At the PBE+U level, Ba4V2O7 (P21/c) shows an average volume per atom of 17.3 A^3/atom.

According to GGA-PBEsol, YScInN3 (P3m1) (-3% uniaxial strain along [0001]) has an average volume per atom of 12.5 A^3/atom.

In experiments on unstrained MgAg (Pm-3m), the volume is 17.64 Å³/atom (diffraction). At the vdW-DF-C09 level, β′-MgAg (-1.5% (111) biaxial strain) shows an average volume per atom of 17.3 A^3/atom.

At the LDA level, beta-Sn3N4 (+1% (11-20) biaxial strain) shows an average volume per atom of 16.0 A^3/atom.

Experimentally, ZrTiSe4 (P2/m) has a volume of 23.13 Å³/atom (diffraction). According to GGA-PBE, ZrTiSe4 (P-4m2) has an average volume per atom of 22.9 A^3/atom.

At the GGA-PBE level, HfMoO5 (C2/m) (uniaxially strained by -2.4% along [100]) shows an average volume per atom of 14.6 A^3/atom.

At the CHGNet 0.3.0 (machine-learned potential) level, NbW2Si6 (Fmmm) shows an average volume per atom of 14.1 A^3/atom.

At the GGA-PBEsol level, MoRu3 (Imm2) (uniaxially strained by +1.5% along [001]) shows an average volume per atom of 13.9 A^3/atom.

At the GGA-PBEsol level, PdAuSn8 (C222) (+1.5% biaxial strain in the (001) plane) shows an average volume per atom of 24.6 A^3/atom.

At the r2SCAN+D3(BJ) level, MgGeN2 (P3m1) (uniaxially strained by +1.6% along [0001]) shows an average volume per atom of 12.0 A^3/atom.

At the GGA-PBEsol level, PbSiBi2 (R3m) shows an average volume per atom of 33.8 A^3/atom.

At the r²SCAN level, Pt2Pd3RuSi3 (Pm) (-0.75% uniaxial strain along [100]) shows an average volume per atom of 14.5 A^3/atom.

Experiment gives SnO2 (P42/mnm) a volume of 11.91 Å³/atom (diffraction). At the LDA level, rutile SnO2 shows an average volume per atom of 12.2 A^3/atom.

At the GGA-PBE level, L10 AuAg (P4/mmm) (+0.5% (100) biaxial strain) shows an average volume per atom of 17.9 A^3/atom.

At the GGA-PBE level, L12 Pd3Pt shows an average volume per atom of 15.3 A^3/atom.

According to GGA-PBE, KScHf2O6 (Amm2) has an average volume per atom of 13.8 A^3/atom.

According to PBE+D3(BJ), TaWS2Se2 (P3m1) has an average volume per atom of 19.3 A^3/atom.

At the PET-OMat-S (machine-learned potential) level, Si4C3Ge (Amm2) (+1% uniaxial strain along [001]) shows an average volume per atom of 12.9 A^3/atom.

At the rigid-ion Morse (force field) level, SnSiGe2O8 (C2/m) (C2/m order with 67% unlike pairs) shows an average volume per atom of 9.7 A^3/atom.

When unstrained TiCu (P4/mmm) is measured, the volume is 14.08 Å³/atom (diffraction). At the r²SCAN level, delta-TiCu (P4/mmm) (+3.6% uniaxial strain along [100]) shows an average volume per atom of 14.0 A^3/atom.

At the LDA+U level, Pb2SnTiO6 (P4mm) shows an average volume per atom of 12.9 A^3/atom.

According to GGA-PBEsol, Pb3SnTi2O9 (P4/mmm) has an average volume per atom of 12.5 A^3/atom.

According to PET-OMAD-S+D3(BJ) (machine-learned potential), SnGeS2Se2 (Pm) has an average volume per atom of 20.8 A^3/atom.

According to r2SCAN+rVV10, Mo2SSe3 (P-6m2) has an average volume per atom of 20.0 A^3/atom.